DFT results

[r2SCAN] RbNbAsO5Cl (P4/nmm), neutral Cl vacancy, 36-atom cell: computed widest gap near the Fermi level = 3.667 eV, computed gap between filled and empty levels = 0.126 eV
[HSE06] orthorhombic As₄Cd₅Rb₂ (No. 63): computed widest gap near the Fermi level = 0.310 eV, computed gap between filled and empty levels = 0.310 eV
[HSE06] trigonal MgS₅TeZn₅ (No. 156), neutral zinc interstitial, 48-site supercell: computed widest gap near the Fermi level = 0.958 eV, computed gap between filled and empty levels = 0.958 eV
[PBEsol] post-perovskite MgGeO3 (Cmcm), Hf substituting for Mg, 1 in 6: computed widest gap near the Fermi level = 1.579 eV, computed gap between filled and empty levels = 1.579 eV [measured: undoped MgGeO3 (Pbca): optical gap 5.68 eV (polycrystal, 295 K, diffuse reflectance)]